DFT results

Compound	Symmetry	System	Theory	Result	experimental value
chalcopyrite cadmium silicon diarsenide	-	-	PBE+D3(BJ)	lowest Γ-point phonon frequency excluding acoustic modes (imaginary reported as negative) 40.06 cm⁻¹	-
KTlAl2H8	Cmmm	-	PET-MAD-S 1.6 (machine-learned potential)	lowest Γ-point phonon frequency excluding acoustic modes (imaginary reported as negative) -67.09 cm⁻¹	-
cubic lead titanium oxide	Pm-3m	-	r²SCAN	lowest Γ-point phonon frequency excluding acoustic modes (imaginary reported as negative) -170.4 cm⁻¹; ⟨ε∞⟩ 7.586; n∞ (orientational average) 2.754; extraordinary minus ordinary refractive index 0.000	PbTiO3 (P4mm): electronic permittivity = 7 (300 K), refractive index = 2.668 (ceramic, at 633 nm, 300 K, ellipsometry)
ordered Mg0.5Cd0.5Te	I-42d	-	GGA-PBEsol	lowest Γ-point phonon frequency excluding acoustic modes (imaginary reported as negative) 39.03 cm⁻¹; ⟨ε∞⟩ 6.884	-
zirconium mononitride (ZrN)	P6_3/mmc	-0.5% biaxial strain parallel to (0001)	CHGNet 0.3.0 (machine-learned potential)	lowest Γ-point phonon frequency excluding acoustic modes (imaginary reported as negative) 105.0 cm⁻¹	-
ordered AlP0.5As0.25Sb0.25	Pmm2	-2% biaxial strain parallel to (010)	r²SCAN	lowest Γ-point phonon frequency excluding acoustic modes (imaginary reported as negative) 75.30 cm⁻¹	-
tetragonal zirconium oxide	-	+1.6% [100] uniaxial strain	GGA-PBEsol	lowest Γ-point phonon frequency excluding acoustic modes (imaginary reported as negative) 70.54 cm⁻¹; ⟨ε∞⟩ 5.599; n∞ (orientational average) 2.366	ZrO2 (tetragonal, P42/nmc): refractive index = 2.05 (film, visible region, approximate); unstrained ZrO2 (tetragonal, P42/nmc): electronic permittivity = 4.9 (orientation average)
Sn3STe2	P-3m1	+2% uniaxial strain along [0001]	GGA-PBE	lowest Γ-point phonon frequency excluding acoustic modes (imaginary reported as negative) -65.93 cm⁻¹	-
ordered Hg0.5Zn0.5Te	P-4m2	-	DFT-LDA	lowest Γ-point phonon frequency excluding acoustic modes (imaginary reported as negative) 32.10 cm⁻¹	-
PdNiGe	P3m1	-	MACE-MPA-0 (machine-learned potential)	lowest Γ-point phonon frequency excluding acoustic modes (imaginary reported as negative) 84.26 cm⁻¹	-
ordered Mg0.5Hg0.25Zn0.25O	P4mm	-	GGA-PBEsol	lowest Γ-point phonon frequency excluding acoustic modes (imaginary reported as negative) 42.37 cm⁻¹	-
MnFeCo3Pt3	Pmmm	-	PET-OMat-S (machine-learned potential)	lowest Γ-point phonon frequency excluding acoustic modes (imaginary reported as negative) 102.9 cm⁻¹	-
molybdenum(IV) sulfide (MoS2)	-	isolated sheet	PET-OMat-S (machine-learned potential)	lowest Γ-point phonon frequency excluding acoustic modes (imaginary reported as negative) 276.2 cm⁻¹	-
Ni6SbS2	I4mm	-	MACE-MPA-0 (machine-learned potential)	lowest Γ-point phonon frequency excluding acoustic modes (imaginary reported as negative) 28.87 cm⁻¹	-
aluminium oxide (Al2O3)	R3m	uniaxially strained by +2.4% along [0001], zero transverse strain	GGA-PBE	lowest Γ-point phonon frequency excluding acoustic modes (imaginary reported as negative) 193.0 cm⁻¹; ⟨ε∞⟩ 3.303; n∞ (orientational average) 1.817; extraordinary minus ordinary refractive index -0.022	unstrained Al2O3 (phase not stated): refractive index = 1.76 (at 760 nm), size of the birefringence = 0.008; unstrained Al2O3 (sapphire, R-3c): electronic permittivity = 3.071 (single crystal, extrapolated from visible refractive index, refractive index dispersion)
Mo2Se3S	-	sheet	Stillinger-Weber (force field)	lowest Γ-point phonon frequency excluding acoustic modes (imaginary reported as negative) 124.0 cm⁻¹	-
InBCO	-	isolated sheet	GGA-PBEsol	lowest Γ-point phonon frequency excluding acoustic modes (imaginary reported as negative) 78.07 cm⁻¹	-
YSc2InN4	I-4m2	-	SevenNet-l3i5 (machine-learned potential)	lowest Γ-point phonon frequency excluding acoustic modes (imaginary reported as negative) 145.4 cm⁻¹	-
Y2Zr2O5Se2	I4/mmm	under 4 GPa	GGA-PBEsol	lowest Γ-point phonon frequency excluding acoustic modes (imaginary reported as negative) 57.93 cm⁻¹; ⟨ε∞⟩ 6.084; n∞ (orientational average) 2.467	-
NaLi2CuO2	I4mm	-	MACE-MPA-0 (machine-learned potential)	lowest Γ-point phonon frequency excluding acoustic modes (imaginary reported as negative) 148.8 cm⁻¹	-
TiRu3CN3	P3m1	-	PET-OMat-S (machine-learned potential)	lowest Γ-point phonon frequency excluding acoustic modes (imaginary reported as negative) -118.7 cm⁻¹	-
ordered HfRuAs0.5P0.5	P-6	-	SevenNet-0 (machine-learned potential)	lowest Γ-point phonon frequency excluding acoustic modes (imaginary reported as negative) 34.77 cm⁻¹	-
Cd2HgS3	Imm2	ε_biax = -2.25% in the (001) plane, all other strains zero	GGA-PBE	lowest Γ-point phonon frequency excluding acoustic modes (imaginary reported as negative) 22.77 cm⁻¹	-
HfFe2C	Fm-3m	-	MACE-MPA-0 (machine-learned potential)	lowest Γ-point phonon frequency excluding acoustic modes (imaginary reported as negative) -362.8 cm⁻¹	-
ordered CdS0.5Se0.5	P3m1	-4.5% biaxial strain parallel to (0001)	DFT-LDA	lowest Γ-point phonon frequency excluding acoustic modes (imaginary reported as negative) 30.18 cm⁻¹	-
zinc-blende indium(III) arsenide	F-43m	uniaxially strained by +2% along [111], zero transverse strain	r²SCAN	lowest Γ-point phonon frequency excluding acoustic modes (imaginary reported as negative) 202.1 cm⁻¹	-
CaHgOS	P6_3mc	+0.8% biaxial strain parallel to (0001)	r²SCAN	lowest Γ-point phonon frequency excluding acoustic modes (imaginary reported as negative) 12.49 cm⁻¹	-
HfPtS2Se2	Pm	[010], [100] shear strain component = +1.5%	r2SCAN+rVV10	lowest Γ-point phonon frequency excluding acoustic modes (imaginary reported as negative) 68.52 cm⁻¹	-
HfAu2	I4/mmm	-	GGA-PBE	lowest Γ-point phonon frequency excluding acoustic modes (imaginary reported as negative) 100.5 cm⁻¹	-
CsLiO	P6_3/mmc	-	optB88-vdW	lowest Γ-point phonon frequency excluding acoustic modes (imaginary reported as negative) 34.71 cm⁻¹	-
Pb2ZrGeO6	Amm2	ε_biax = -3.6% in the (100) plane, all other strains zero	GGA-PBEsol	lowest Γ-point phonon frequency excluding acoustic modes (imaginary reported as negative) 43.26 cm⁻¹; ⟨ε∞⟩ 6.213; n∞ (orientational average) 2.493	-
AuCu3-type ScIn3	Pm-3m	-	SevenNet-l3i5 (machine-learned potential)	lowest Γ-point phonon frequency excluding acoustic modes (imaginary reported as negative) 69.92 cm⁻¹	-